Computed values

TiPdSi2 (Pmc21), -1% biaxial strain in the (010) plane by DFT (PBE) => volume per atom 14.8 Å³ per atom
rock salt TiN (Fm3̄m) by DFT (PBEsol) => volume per atom 9.3 Å³ per atom [measured: volume = 9.51 Å³/atom (diffraction)]
NbTiSi₂ (Pmmm), [010] axis strained uniaxially by -1.5% by DFT (LDA) => volume per atom 14.5 Å³ per atom
cubic GaAs by PBE+D3(BJ) => volume per atom 22.9 Å³ per atom [measured: volume = 22.59 Å³/atom (diffraction)]
NbZr₂HfO₈ (Pmm2), [001] axis strained uniaxially by +0.8% by DFT (PBE) => volume per atom 11.3 Å³ per atom
ZnAsS (Pnma) by DFT (PBEsol) => volume per atom 21.9 Å³ per atom
Pd2GaSb (Pmn21) by PET-MAD-S 1.6 (machine-learned potential) => volume per atom 17.9 Å³ per atom
InB5N5P (P3m1) by PBE+D3(BJ) => volume per atom 9.9 Å³ per atom
PbSe (P6₃/mmc) by GFN1-xTB (tight binding) => volume per atom 32.4 Å³ per atom [measured: PbSe (Fm-3m): volume = 28.45 Å³/atom (120 K, diffraction)]
Ba2ZrTiO6 (P4mm) by DFT (PBEsol) => volume per atom 13.7 Å³ per atom
HfGeO₄ (P4̄2₁m), +2.4% biaxial strain parallel to (001) by revTPSS => volume per atom 11.5 Å³ per atom [measured: unstrained HfGeO4 (I41/a): volume = 10.34 Å³/atom (diffraction)]
Ti₃SrBa₂O₉ (P3m1), +1.5% biaxial strain parallel to (001) by rigid-ion Morse (force field) (remark: doubtful) => volume per atom 12.9 Å³ per atom
willemite-II Si₃N₄ by DFT (PBEsol) => volume per atom 9.7 Å³ per atom [measured: Si3N4 (P63/m): volume = 10.39 Å³/atom (150 K, diffraction)]
Al₃PAs₂ (P3m1), +0.5% biaxial strain parallel to (112̄0) by GFN1-xTB (tight binding) => volume per atom 21.6 Å³ per atom
ordered PbSe₀.₅Te₀.₅ (R3̄m) by DFT (PBEsol) => volume per atom 31.4 Å³ per atom
rutile-type ZrO₂ (P4₂/mnm) by DFT (PBE) => volume per atom 13.1 Å³ per atom [measured: ZrO2 (P21/c): volume = 11.73 Å³/atom (298 K, diffraction)]
MoWGeSi₃ (Amm2) by MACE-MPA-0 (machine-learned potential) => volume per atom 13.9 Å³ per atom
GaInSSe (P3m1), +2.4% biaxial strain parallel to (0001) by PBE+D3(BJ) => volume per atom 26.0 Å³ per atom
VCl (Fm-3m) by DFT (LDA) (remark: not the ground state; doubtful) => volume per atom 14.9 Å³ per atom
sinoite (Si₂N₂O), +1.5% biaxial strain parallel to (010) by PET-OMat-S+D3(BJ) (machine-learned potential) => volume per atom 12.2 Å³ per atom [measured: unstrained Si2N2O (Cmc21): volume = 11.76 Å³/atom (diffraction)]
NbY₃O₇ (Cmmm) by PET-MAD-S 1.6 (machine-learned potential) => volume per atom 13.5 Å³ per atom
NiRu (R3̄m) by PET-OMat-S (machine-learned potential) => volume per atom 12.5 Å³ per atom
NiCoFe₂ (I4̄m2), [110] axis strained uniaxially by +2.4% by DFT (PBEsol) => volume per atom 10.9 Å³ per atom
Ge₅Si₉ (C2), -0.8% biaxial strain parallel to (001) by MACE-MPA-0 (machine-learned potential) => volume per atom 21.1 Å³ per atom
Ti₃Mg₂O₈ (P6₃mc), [0001] axis strained uniaxially by +0.75% by rigid-ion Morse (force field) => volume per atom 11.3 Å³ per atom
ZnSr₂N₂ (I4/mmm), -2% biaxial strain parallel to (100) by DFT (LDA) => volume per atom 17.4 Å³ per atom [measured: unstrained ZnSr2N2 (I4/mmm): volume = 19.24 Å³/atom (diffraction)]
gamma-CuI, -1% biaxial strain parallel to (111) by RPBE+U => volume per atom 30.0 Å³ per atom [measured: unstrained CuI (F-43m): volume = 29.08 Å³/atom (diffraction)]
Ca2AuGe (Amm2) by DFT (PBE) => volume per atom 25.7 Å³ per atom
SnGeSi₂O₈ (Imm2), +1% biaxial strain parallel to (010) by DFT (PBEsol) => volume per atom 9.5 Å³ per atom
Ga2AlAs3 (P3m1) by PBEsol+D3(BJ) => volume per atom 22.1 Å³ per atom
InAu₂Ca (Fm3̄m) by PET-OMAD-S (machine-learned potential) => volume per atom 20.5 Å³ per atom
Sc₂GeHfO₇ (Cm) by revTPSS => volume per atom 13.8 Å³ per atom